Computed values

[r2SCAN+rVV10] Pd2Ge in P63/mmc, no. 194, at 4.5 GPa: mean density of states in a window of roughly ±0.2 eV centred on EF = 0.473 states/eV per atom
[EAM (force field)] Fe2CoPd in R3m (remark: without LO-TO splitting): top zone-centre optical mode = 271 cm^-1
[LDA] rutile MgF2 in P42/mnm, -1% biaxial strain in the (001) plane: average volume per atom = 10.6 Å3/atom; vs observed: unstrained MgF2 (P42/mnm): volume 10.88 Å³/atom (diffraction)
[PBE] SiC in P-6m2, no. 187: average volume per atom = 9.1 Å3/atom; vs observed: SiC (R3m): volume 10.35 Å³/atom (diffraction)
[PBE] ScGa2AlO6 in Cm, no. 8: lowest optical phonon frequency at Γ (imaginary shown as negative) = 93.10 cm^-1
[PBEsol] TaTiN2 in P4/mmm, no. 123, under biaxial strain of +2.4% in the (001) plane, other dimensions fixed: mean density of states in a window of roughly ±0.2 eV centred on EF = 0.436 states/eV per atom, Fermi velocity averaged over the Fermi surface = 8.465 10⁵ m/s
[PBE] Au6CdZrSe6 in R3, at 6 GPa: calculated VBM–CBM gap = 0.00 eV
[LDA] In2Ga6Se5S3 in P3m1, no. 156, +1.6% uniaxial strain parallel to [11-20]: calculated VBM–CBM gap = 0.44 eV
[PBE] ScVTe10, isolated sheet, under an in-plane biaxial strain of +1.6%: magnetic moment = 0.06 μ_B/atom
[r2SCAN] TlVW2O8 in Imma, no. 74: magnetic moment = 0.00 μ_B/atom
[PBE+D3(BJ)] ZnNSe3 in C2/m, no. 12, at 3 GPa: average volume per atom = 18.2 Å3/atom
[PBE] SrFe2As4 in Fddd, no. 70: magnetic moment = 0.00 μ_B/atom
[GFN1-xTB (tight binding)] NbW2MoSe8 in P-6m2, -3% biaxial strain in the (0001) plane: average volume per atom = 17.8 Å3/atom
[MACE-MPA-0 (machine-learned potential)] MgInGaO4 in Imma, no. 74: G_Hill = 65.42 GPa, aggregate Young's modulus Y (VRH) = 170.2 GPa, Hill-averaged Poisson ratio = 0.301, longitudinal sound velocity vl (polycrystalline) = 6.521 km/s, polycrystalline shear wave velocity = 3.478 km/s, θD from elastic constants = 505.7 K
[PBEsol] Mn2Co2N in P4/mmm, no. 123, (110)-plane biaxial strain: +1%: cell length a = 3.723 Å, c-axis length = 3.695 Å, density = 7.840 g/cm^3, mean nearest-neighbor separation = 2.006 Å, minimum first-shell distance around Co = 1.847 Å, maximum first-shell Co–neighbour separation r_max = 2.653 Å
[PBE] Hf3Nb2C5 in I4/mmm: mean density of states in a window of roughly ±0.2 eV centred on EF = 0.277 states/eV per atom
[EAM (force field)] TaW in Cmmm, no. 65, (100)-plane biaxial strain: -2.4%: elastic strain energy = 21.49 meV/atom, mean in-plane stress σ∥ (positive = tensile) = -8.438 GPa
[BLYP] ZrNi6Si6 in P6/mmm, no. 191: average volume per atom = 13.1 Å3/atom
[PBE+D3(BJ)] NbSeTe in P3m1, no. 156: E_form = -0.63 eV/atom
[PBEsol] SnSi2Ge3 in P3m1, no. 156: mean density of states in a window of roughly ±0.2 eV centred on EF = 0.052 states/eV per atom
[PBE] GaS, sheet, +1.2% biaxial strain in its plane: IP = 6.14 eV
[PBEsol] InGa2AlSe6 in R3, no. 146, -2% uniaxial strain parallel to [0001]: elastic strain energy = 2.693 meV/atom, σ_uniaxial (tensile > 0) = -1.880 GPa
[PET-MAD-S 1.6 (machine-learned potential)] Sr2ZrTiO6 in P4/mmm, no. 123: average volume per atom = 13.1 Å3/atom
[r2SCAN] PdTiMoSe6, isolated sheet (remark: doubtful): workfunction = 5.52 eV
[HSE06] Pd3PtSe4S4 in P-1, no. 2 (remark: doubtful: the step to a band edge, which was taken from another method's bands, may not hold here): calculated VBM–CBM gap = 0.57 eV
[MACE-MPA-0 (machine-learned potential)] Hf2ZrTaO8 in Amm2, no. 38: lowest optical phonon frequency at Γ (imaginary shown as negative) = -86.66 cm^-1
[rev-vdW-DF2] SnCl3 in P-31m: average volume per atom = 27.2 Å3/atom
[HSE06] Ag2H2OTe in Pm (remark: doubtful: the step to a band edge, which was taken from another method's bands, may not hold here): calculated minimum vertical band gap = 1.014 eV
[PBE] Y8Fe5C12 in C2/m, no. 12: E_form = -0.22 eV/atom
[PBE] Y2Ti2O3S3 in P-4m2, no. 115: mean density of states in a window of roughly ±0.2 eV centred on EF = 0.510 states/eV per atom, spin polarization near the Fermi level = -12.29 %, largest local magnetic moment (spin contribution) = 0.172 μ_B
[PBEsol] In2GaAlSb4 in P-4m2, no. 115, (001)-plane biaxial strain: +2.4%: cell length a = 4.584 Å, c-axis length = 12.33 Å, density = 5.213 g/cm^3, mean nearest-neighbor separation = 2.734 Å, minimum first-shell distance around In = 2.819 Å, maximum first-shell In–neighbour separation r_max = 2.823 Å
[PBE] Au5Sb in R32, no. 155: average volume per atom = 19.2 Å3/atom